Computed values

* VMgO2 (R-3m), temp. 300 K: r²SCAN+U force from third-order IFCs as % of that from second-order IFCs at classical thermal displacements 14, four-phonon percentage of the total scattering rate of heat-carrying phonons 15, off-diagonal contribution to lattice thermal conductivity in percent 1
* VCu3Te3Se (R3m): r²SCAN V/N 24.8 Å3/atom
* IrMgAgF6 (P-31c), temp. 600 K: r²SCAN κ-weighted median phonon group velocity for transport along the least conductive direction 1.3 km s⁻¹, median phonon scattering time for heat-carrying modes in the direction of poorest heat conduction 3.3 ps
* NaCl-type LuN: r²SCAN + SOC (remark: The undoped crystal's own electrons and holes change the coefficient by 10 μV/K or more up to 10¹⁹ per cm³ at 300 K, up to 10²⁰ at 600 K and up to 10²⁰ at 900 K, and the second set's often at heavier doping and lower temperature too. Those values, of which some even have their sign reversed, hang on the gap, and on giving electrons and holes the same relaxation time. r2SCAN usually makes a gap too narrow) intrinsic S at T = 300 K (DOS scattering model) -284 μV K⁻¹, intrinsic S at T = 600 K (DOS scattering model) -183 μV K⁻¹, intrinsic S at T = 900 K (DOS scattering model) -148 μV K⁻¹
* Gd4Ca3O9 (R3): r²SCAN rms thermal displacement of Ca atoms parallel to c at 298 K 0.110 Å, u_rms,⊥c(Ca, 298 K) 0.093 Å, rms thermal displacement of Gd atoms parallel to c at 298 K 0.074 Å, u_rms,⊥c(Gd, 298 K) 0.075 Å, rms thermal displacement of O atoms parallel to c at 298 K 0.128 Å, u_rms,⊥c(O, 298 K) 0.104 Å
* aluminogermanate sodalite Al3Na4Ge3O12Br: r²SCAN high-frequency edge of the phonon DOS 955 cm-1, mean phonon frequency 391 cm-1, TD derived from the average phonon frequency 751 K, widest gap in the phonon density of states 154 cm-1, E_ZPE 72.8 meV per atom, constant-volume specific heat capacity at 298 K 0.633 J/g·K
* Bi2Sr3BaO (I4mm): r²SCAN and r²SCAN+rVV10 (remark: signs depend on the cell's orientation) ionic contribution to the electro-optic coefficient r13 -2.12 pm/V, ionic contribution to the electro-optic coefficient r33 1.47 pm/V, ionic contribution to the electro-optic coefficient r51 -1.29 pm/V
* Ag2KPS4 (I-42m): r²SCAN Fröhlich α (electrons) 1.10, polaron binding energy for electrons 25 meV, polaron-renormalized electron effective mass 0.31 m_0, Frohlich coupling strength for holes 1.63, hole-polaron binding energy Eb 37 meV, m_pol (holes) 0.78 m_0
* RhLaCa3O6 (R-3c), p-type carriers: HSE06 + SOC thermoelectric power at 900 K and a carrier density of 1e+18 cm⁻³ 802 μV K⁻¹, thermoelectric power at 900 K and a carrier density of 1e+19 cm⁻³ 604 μV K⁻¹, thermoelectric power at 900 K and a carrier density of 1e+20 cm⁻³ 405 μV K⁻¹, thermoelectric power at 900 K and a carrier density of 1e+21 cm⁻³ 206 μV K⁻¹
* Sn2BiYO7 (Imma), electrons as charge carriers: HSE06 + SOC peak thermoelectric power factor per relaxation time at 300 K 3.9 ×10¹⁰ W/(m K² s), peak thermoelectric power factor per relaxation time at 600 K 10 ×10¹⁰ W/(m K² s), peak thermoelectric power factor per relaxation time at 900 K 16 ×10¹⁰ W/(m K² s)
* double perovskite MnNiY2O6, temp. 600 K: r²SCAN+U median mean free path (MFP) of heat-conducting phonons 21 nm, median group velocity of heat-carrying phonons 3.6 km s⁻¹, median phonon lifetime (heat-carrying modes) 4.7 ps
* TmPS (Pnma): r²SCAN phonon contribution to the Helmholtz free energy (T = 50 K) 40 meV per atom, phonon contribution to the Helmholtz free energy (T = 100 K) 37 meV per atom, phonon contribution to the Helmholtz free energy (T = 200 K) 22 meV per atom, phonon contribution to the Helmholtz free energy (T = 298 K) -3 meV per atom, phonon contribution to the Helmholtz free energy (T = 600 K) -122 meV per atom, phonon contribution to the Helmholtz free energy (T = 1000 K) -337 meV per atom
* Al6C3N2 (R-3m): r²SCAN specific heat capacity at 300 K 0.803 J/g·K
* CsHS2O7 (P-1): r²SCAN phonon contribution to the Helmholtz free energy (T = 50 K) 108 meV per atom, phonon contribution to the Helmholtz free energy (T = 100 K) 105 meV per atom, phonon contribution to the Helmholtz free energy (T = 200 K) 91 meV per atom, phonon contribution to the Helmholtz free energy (T = 298 K) 72 meV per atom, phonon contribution to the Helmholtz free energy (T = 600 K) -18 meV per atom, phonon contribution to the Helmholtz free energy (T = 1000 K) -185 meV per atom
* Mg30CdZnO32 (P4/mmm), at 300 K: r²SCAN κL along a 22 W/(m·K), κL along b 22 W/(m·K), c-axis phonon thermal conductivity kph 20 W/(m·K)
* FePTe (P21/c): r²SCAN + SOC (remark: The undoped crystal's own electrons and holes change the coefficient by 10 μV/K or more up to 10¹⁹ per cm³ at 900 K, and the second set's often at heavier doping and lower temperature too. Those values, of which some even have their sign reversed, hang on the gap, and on giving electrons and holes the same relaxation time. r2SCAN usually makes a gap too narrow) thermoelectric power of the undoped crystal along its lowest-resistivity direction at 600 K -303 μV K⁻¹, thermoelectric power of the undoped crystal along its lowest-resistivity direction at 900 K -403 μV K⁻¹, thermopower S at 600 K (undoped, direction of second-highest electrical conductivity) -518 μV K⁻¹, thermopower S at 900 K (undoped, direction of second-highest electrical conductivity) -154 μV K⁻¹, Seebeck coeff. (intrinsic, 3rd most conductive direction, 600 K) -110 μV K⁻¹, Seebeck coeff. (intrinsic, 3rd most conductive direction, 900 K) -336 μV K⁻¹
* Gd2ZnS2O14Te2 (P-1): r²SCAN (remark: without LO-TO splitting) highest-frequency Γ mode without LO–TO splitting 1164 cm-1
* K2MgC2O6 (R-3m): r²SCAN V/N 12.0 Å3/atom
* InNi2La2 (P4/mbm): r²SCAN high-frequency edge of the phonon DOS 146 cm-1, mean phonon frequency 91 cm-1, TD derived from the average phonon frequency 175 K, widest gap in the phonon density of states 0 cm-1, E_ZPE 16.9 meV per atom, constant-volume specific heat capacity at 298 K 0.240 J/g·K; vs measured: Debye temperature 226 K (tetragonal Mo2FeB2 type, single crystal, calorimetric, specific heat)
* TaTiFeO6 (P42nm): r²SCAN+U total magnetic moment per atom 0.00 μB/atom
* GaFeMn2O6 (P1): r²SCAN+U and HSE06 (remark: signs depend on the cell's orientation) piezoelectric coefficient d21 3.5 pC/N, piezoelectric coefficient d22 -2.0 pC/N, piezoelectric coefficient d23 2.3 pC/N, piezoelectric coefficient d24 -20.4 pC/N, piezoelectric coefficient d25 -0.1 pC/N, piezoelectric coefficient d26 -2.8 pC/N
* perovskite FeNaF3: r²SCAN+U centroid of the Na-projected phonon DOS 182 cm-1, centroid of the Fe-projected phonon DOS 221 cm-1, centroid of the F-projected phonon DOS 258 cm-1
* CaCO3 (P321): r²SCAN high-frequency dielectric constant ε∞ 2.62, ionic dielectric constant 5.87, refractive index 1.62, birefringence Δn 0.168, sub-gap reflectivity R 0.056, electronic polarizability 5.15 Å³ per formula unit; vs measured: CaCO3 (calcite): refractive index 1.658 (at 589 nm, one index of a birefringent crystal); CaCO3 (calcite, R-3c): electronic permittivity 2.683 (in the basal plane, extrapolated from visible refractive index, refractive index dispersion), size of the birefringence 0.172 (optically negative)
* NdHo3S6 (P21/m): r²SCAN mean onsite force constant of the neodymium atoms 117 N/m, mean onsite force constant of the holmium atoms 139 N/m, mean onsite force constant of the sulfur atoms 112 N/m
* ScSbTe3 (Pnma): r²SCAN + SOC (remark: The undoped crystal's own electrons and holes change the coefficient by 10 μV/K or more up to 10¹⁸ per cm³ at 600 K and up to 10¹⁹ at 900 K, and the second set's often at heavier doping and lower temperature too. Those values hang on the gap, and on giving electrons and holes the same relaxation time. r2SCAN usually makes a gap too narrow. HSE06 gives these bands a gap of 0.95 eV) intrinsic carrier concentration at 600 K 1.1e+17 per cm³, intrinsic carrier concentration at 900 K 2.3e+18 per cm³
* MnCa3O4 (C2/m), temp. 300 K: r²SCAN+U ω at 50% κph accumulation (100 nm grains) 179 cm-1, ω at 90% κph accumulation (100 nm grains) 333 cm-1
* HgAg2SiS4 (I-42m): HSE06 + SOC intrinsic carrier concentration at 900 K 4.7e+15 per cm³
* PKU-5 (Al4B6O15), electrons: r²SCAN + SOC thermoelectric power at 600 K and a carrier density of 1e+18 cm⁻³ -520 μV K⁻¹, thermoelectric power at 600 K and a carrier density of 1e+19 cm⁻³ -323 μV K⁻¹, thermoelectric power at 600 K and a carrier density of 1e+20 cm⁻³ -144 μV K⁻¹, thermoelectric power at 600 K and a carrier density of 1e+21 cm⁻³ -32 μV K⁻¹
* rhombohedral AlNdO3, temp. 300 K: r²SCAN κL 7.8 W/(m·K), isotopically pure lattice thermal conductivity 7.8 W/(m·K), κph with boundary scattering for 100 nm grains 6.2 W/(m·K), lattice thermal diffusivity αL 2.7 mm²/s, constant-volume heat capacity 2.88 MJ/(m³ K), specific-heat-weighted anharmonic phonon linewidth in percent of frequency 2.3; vs measured: thermal conductivity 7.5 W/(m K) (295 K)
* M-TaEuO4, temp. 300 K: r²SCAN force from third-order IFCs as % of that from second-order IFCs at classical thermal displacements 15, four-phonon percentage of the total scattering rate of heat-carrying phonons 5, off-diagonal contribution to lattice thermal conductivity in percent 6
* NbSr5N5 (Pbcm), temp. 600 K: r²SCAN κL along a 1.4 W/(m·K), κL along b 1.5 W/(m·K), c-axis phonon thermal conductivity kph 1.7 W/(m·K)
* TaNbO5 (Cc), electrons: r²SCAN + SOC thermoelectric power at 900 K and a carrier density of 1e+18 cm⁻³ -733 μV K⁻¹, thermoelectric power at 900 K and a carrier density of 1e+19 cm⁻³ -535 μV K⁻¹, thermoelectric power at 900 K and a carrier density of 1e+20 cm⁻³ -340 μV K⁻¹, thermoelectric power at 900 K and a carrier density of 1e+21 cm⁻³ -164 μV K⁻¹